tetragonal LiNa₂SbSe₄ [I4̄] by r²SCANh => calculated minimum direct energy gap 2.145 eV
trigonal Al₂Mg₂Se₅ [P3̄m1] by PBE0 => calculated minimum direct energy gap 2.882 eV
tetragonal PbAuTeF [P4/nmm] by r²SCAN => calculated minimum direct energy gap 1.041 eV
PbSnSeTe [P4mm] by optPBE-vdW (remark: doubtful: the gap is so narrow that the bands may be crossed or inverted) => calculated minimum direct energy gap 0.044 eV
monoclinic Cu₂CaSiTe₃S [Pc] by HSE06 => calculated minimum direct energy gap 2.337 eV, median of the energy distribution of optical transitions 5.049 eV
rhombohedral CsPbBr₃ (caesium lead bromide) [R3̄c] by HSE06 => calculated minimum direct energy gap 2.662 eV, structural energy difference relative to the Pnma form 1.69 meV atom⁻¹
Y3NbO7 [Cmcm] by GW (G0W0@r²SCAN) => calculated minimum direct energy gap 4.908 eV
monoclinic YLaRb₂O₄ [P2/m] by vdW-DF-cx => calculated minimum direct energy gap 3.176 eV
monoclinic HfGeN₂O [Cc], -1.5% biaxial strain in the (001) plane by ωB97X => calculated minimum direct energy gap 9.292 eV
tetragonal Cu₂Ba₂STeF₂ [P4mm] by PBEsol+D3 => calculated minimum direct energy gap 1.261 eV
trigonal HgZnSSe [P3m1], -1.5% biaxial strain in the (10-10) plane by evGW0@r²SCAN => calculated minimum direct energy gap 1.216 eV
orthorhombic ZrZnCu₂S₄ [Pmn2₁] by PBEsol => calculated minimum direct energy gap 1.222 eV
rhombohedral In₃AlCd₂O₈ [R3̄m] by HSE06 => calculated minimum direct energy gap 2.743 eV
rhombohedral CH₆BF₄N₃ [R3m], at 4 GPa by GAM => calculated minimum direct energy gap 5.727 eV; vs experiment: CH6BF4N3 (R3m) at ambient pressure: optical gap = 6.42 eV (UV transmission cut-off edge)
Ti2N2S [Cmc21] by HISS => calculated minimum direct energy gap 2.570 eV
C34H42N6NiS4 [P-1], at 3 GPa by HSE06+D3(BJ) (remark: doubtful: the cell isn't fully relaxed) => calculated minimum direct energy gap 1.319 eV
trigonal Sr₂SH₂ [P3̄m1], +6.75% shear strain between [1-100] and [0001] by HSE06 => calculated minimum direct energy gap 4.015 eV, median of the energy distribution of optical transitions 7.875 eV, elastic strain energy 9.928 meV atom⁻¹, shear stress τ 2.240 GPa
Al3N2P [Cmc21] by GW (G0W0@r²SCAN) => calculated minimum direct energy gap 3.984 eV
beta-tetrathiafulvalene (C₆H₄S₄), at 4 GPa by GLLB-SC => calculated minimum direct energy gap 2.305 eV
orthorhombic AgCsO₂ [Cmcm] by HSE06 => calculated minimum direct energy gap 3.029 eV
theta-aluminium oxide, +3.38% shear strain between [100] and [010] by WC => calculated minimum direct energy gap 4.704 eV; vs experiment: unstrained Al2O3 (R-3c): band gap = 8.8 eV
triclinic C₄H₄GaI₃N₂ [P1̄] by HSE06+D3(BJ) => calculated minimum direct energy gap 3.342 eV
tetragonal AuAgB₂S₄ [I4̄] by HSE12 => calculated minimum direct energy gap 3.283 eV
triclinic C₁₂H₁₄Cl₂N₂O₈ [P1̄] by evGW@r²SCAN => calculated minimum direct energy gap 7.184 eV
tetragonal Cs₂HAuI₆ [I4/mmm] by HSE06 => calculated minimum direct energy gap 1.699 eV
trigonal BeNa₂GeP₂ [P3m1] by HSE06 => calculated minimum direct energy gap 2.374 eV
tetragonal Ba₆SiGeO₂ [I4̄2m], +3% uniaxial strain along [110], other dimensions held by r²SCAN => calculated minimum direct energy gap 0.211 eV
CuPt-ordered Ga₂PAs, at 1.5 GPa by GW (G0W0@PBE) => calculated minimum direct energy gap 1.924 eV; vs experiment: GaP0.5As0.5 (alloy, F-43m): smallest direct gap = 2.04 eV (polycrystal, 1e+17 carriers per cm³, 300 K, electroreflectance)
Na3VTe4 [P-43m] by HSE06 => calculated minimum direct energy gap 2.136 eV, orientationally averaged effective hole mass (harmonic average) 2.263 m0
tetragonal La₂As₄O₈BrCl [I4/mmm] by M06-SX => calculated minimum direct energy gap 2.042 eV
corundum-type indium sulphide, -0.75% uniaxial strain along [0001] by HSE06 => calculated minimum direct energy gap 1.749 eV, orientationally averaged effective hole mass (harmonic average) 0.677 m0, elastic strain energy 0.384 meV atom⁻¹, σ (uniaxial, tension positive) -0.697 GPa; vs experiment: unstrained In2S3 (β, I41/amd): smallest direct gap = 2.03 eV (300 K, optical)
monoclinic Ti₂ZrSrO₇ [C2] by HSE06 => calculated minimum direct energy gap 5.672 eV